Computed values

Within r2SCAN meta-GGA, WZ aluminum arsenide (external pressure of 2 GPa) is found to have a mean atomic volume of 22.3 A^3/atom. Experiment gives AlAs (F-43m) at ambient pressure a volume of 22.67 Å³/atom (diffraction).
Within MVS, Ba2LaTaO6 (space group R-3) is found to have a calculated minimum direct band gap of 4.542 eV.
Ti2Ge5C7 (space group R3m) ((0001) biaxial strain, ε = -2.4%) was studied in HSE06 hybrid DFT, where its calculated band gap equals 1.17 eV.
Mg3ZnAl3Ge2 (space group P-62m) was studied in PET-MAD-S 1.6 (machine-learned potential), where its mean atomic volume equals 17.8 A^3/atom.
Within SevenNet-0 (machine-learned potential), Fe2CoPt6Ni3 (space group C2/m) is found to have a vt (polycrystal) of 2.068 km s⁻¹ and a θD from the mean sound velocity of 290.6 K.
SnTe2 (space group P-3m1) was studied in SCAN+rVV10 (remark: doubtful: it relaxed to a cell whose proportions differ from the given one's by over 8%), where its mean atomic volume equals 30.4 A^3/atom.
YMoSn (space group P4/nmm) was studied in r²SCAN+rVV10, where its formation energy per atom equals -0.32 eV atom⁻¹.
Ti4Co3Cu (space group Pmmm) (+4.5% shear strain between [100] and [010]) was studied in PBEsol+DMFT, where its max. long-lived d moment (PM state) equals 0.424 μ_B, its maximum instantaneous local moment of a d shell equals 1.651 μ_B and its effective mass enhancement equals 1.513.
AgAuBr2Cl2 (space group P-1) was studied in r²SCAN+D3(BJ) (remark: without LO-TO splitting), where its highest phonon wavenumber at q = 0 (without LO–TO splitting) equals 337 cm^-1.
NbHf2SiC4 (space group P3m1) was studied in HSE06 hybrid DFT, where its mean atomic volume equals 14.0 A^3/atom.
Within N12, Au (space group Fm-3m) (+1.5% biaxial strain in the (111) plane) (remark: doubtful) is found to have an energy relative to the unstrained structure of 1.914 meV/atom.
Sr4GeTeI2 (space group P2/m) was studied in optB88-vdW (remark: without LO-TO splitting), where its highest phonon wavenumber at q = 0 (without LO–TO splitting) equals 162 cm^-1.
Within BLYP, LaCoIrGe2 (space group I-4m2) is found to have a formation energy per atom of -0.60 eV atom⁻¹.
Within HSE06 hybrid DFT, Ca2VN3 (space group C2/c) (remark: without LO-TO splitting) is found to have a highest phonon wavenumber at q = 0 (without LO–TO splitting) of 811 cm^-1.
Ti3MnFe2 (space group P4/mmm) was studied in r2SCAN meta-GGA (remark: without LO-TO splitting), where its highest phonon wavenumber at q = 0 (without LO–TO splitting) equals 372 cm^-1.
Within HSE06 hybrid DFT, YSc2AlN4 (space group Cmmm) (+3.6% biaxial strain in the (010) plane, other dimensions held) is found to have a calculated band gap of 1.37 eV.
Within HSE06+D3(BJ), Pt3TeSSe4 (space group P3m1) ((0001) biaxial strain, ε = +2%) is found to have a calculated band gap of 0.00 eV.
Sr2H3Br (space group P-3m1) was studied in PET-OMat-S (machine-learned potential), where its mean atomic volume equals 18.4 A^3/atom.
Within r²SCAN+rVV10, BiGeSbSe4 (space group R3m) (remark: without LO-TO splitting) is found to have a highest phonon wavenumber at q = 0 (without LO–TO splitting) of 210 cm^-1.
Ag2H6N2IBr (space group Pm) was studied in TM, where its conduction-band effective mass equals 0.34 m_0.
Within HSE06 hybrid DFT, Cd3SnSe4 (space group I-42m) is found to have a formation energy per atom of -0.58 eV atom⁻¹.
Ba2TiSnSe6 (space group Fm-3m) was studied in HISS, where its calculated band gap equals 0.00 eV.
Within B3PW91, Pb4CdSTe4 (space group R-3m) is found to have a calculated band gap of 1.17 eV.
Within BEEF-vdW, Pt3Au6Zn2Hg (space group Cmm2) is found to have an average DOS within approximately ±0.4 eV of the Fermi level of 0.320 states/eV per atom and a mixing enthalpy with respect to P4mm PtAu2Zn and P4mm PtAu2Hg of 19.38 meV/atom.